When NiSe (P4₂/mmc, No. 131) is calculated with HISS (remark: doubtful), the theoretical band gap Eg is 0.83 eV.

We ran r²SCAN on chalcopyrite ZnGeAs₂ (I4̄2d, No. 122) and found that its lowest zone-center optical phonon frequency (negative if imaginary) is 74.77 1/cm, its directionally averaged lattice thermal conductivity κL at room temperature is 19.76 W/m·K, its lattice thermal conductivity perpendicular to the c axis at room temperature is 19.26 W/m·K, its lattice contribution to the c-axis thermal conductivity at room temperature is 20.74 W/m·K and its mean κ_lat of the monoisotopic crystal at room temperature is 20.40 W/m·K. Experiment gives it a thermal conductivity of 0.11 W/(cm K), or 11 W/(m K) (300 K) and a thermal conductivity of 11 W/(m K) (300 K).

We ran GGA-PBEsol on BaPb3Sb2O (I4mm) and found that its ΔEf is -0.62 eV per atom.

When MnFeNiGa (Imm2, No. 44) is calculated with SCAN+rVV10, the electronic DOS in a window of about ±0.4 eV centered on the Fermi energy is 0.609 states/eV per atom, the spin polarization near the Fermi level is 61.12 % and the maximum local spin moment is 3.201 μ_B.

When InSiTe₂S (C2, No. 5) is calculated with r2SCAN+D3(BJ), the theoretical density is 5.043 g/cm^3, the average nearest-neighbour interatomic distance is 2.406 Å, the a-axis lattice constant is 6.821 Å, the b-axis length is 11.70 Å, the c-axis length is 7.102 Å and the β angle of the conventional unit cell is 91.56 degrees.

When Ca₂AlTaO₆ (Fm3̄m, No. 225) is calculated with SevenNet-0+D3(BJ) (machine-learned potential), the mean atomic volume is 11.4 Å³/atom.

We ran GGA-PBEsol on GaP (P4₂/mnm, No. 136) and found that its theoretical band gap Eg is 1.05 eV. In the lab, GaP (phase not stated) shows a band gap of 2.3 eV (rounded value).

When HfNb₂MoO₆ (R3, No. 146) is calculated with r²SCAN, the theoretical band gap Eg is 0.42 eV.

When SnZrSiGeO₇ (P1, No. 1) is calculated with HSE, the theoretical band gap Eg is 4.16 eV.

When zincblende CdSe is calculated with GGA-PBEsol, the mean atomic volume is 28.3 Å³/atom. Experimentally, CdSe (P63mc) has a volume of 28.05 Å³/atom (diffraction).

We ran r²SCAN on YbNi₂Si₂ (I4/mmm, No. 139) (-1.5% biaxial strain in the (100) plane) and found that its electronic DOS in a window of about ±0.2 eV centered on the Fermi energy is 1.307 states/eV per atom, its strain energy is 5.162 meV atom⁻¹ and its average in-plane stress (tensile positive) is -3.922 GPa.

When Zr2MoAu (Fm-3m) is calculated with r²SCAN, the EPC constant λ is 0.420 and the electron mean free path at room temperature is 5.110 nm.

We ran r²SCAN on Hf₂TaN (Cmmm, No. 65) (on the lattice of Hf2ZrN) and found that its electronic DOS in a window of about ±0.2 eV centered on the Fermi energy is 0.451 states/eV per atom, its isotropically averaged Drude plasma energy is 3.703 eV and its ρ × λ (directional average) is 17.45 10⁻¹⁶ Ω m².

When VFeO₃ (R3c, No. 161) is calculated with PET-OMat-S (machine-learned potential), the VRH shear modulus G is 76.11 GPa, the Young's modulus E in the Hill approximation is 200.6 GPa, the mixing energy relative to Fe₂O₃ and V₂O₃ in the R3̄c structure is -3.769 meV atom⁻¹, the isotropic Poisson ratio (VRH) is 0.318, the longitudinal sound speed in the polycrystalline material is 7.681 km s⁻¹ and the speed of sound (shear waves, polycrystal) is 3.968 km s⁻¹.

We ran HSE on In₃AlP₃As (Pmm2, No. 25) and found that its mean atomic volume is 24.9 Å³/atom.

When SiNH₆F (R3m, No. 160) is calculated with HSE06+D3, the theoretical band gap Eg is 6.64 eV.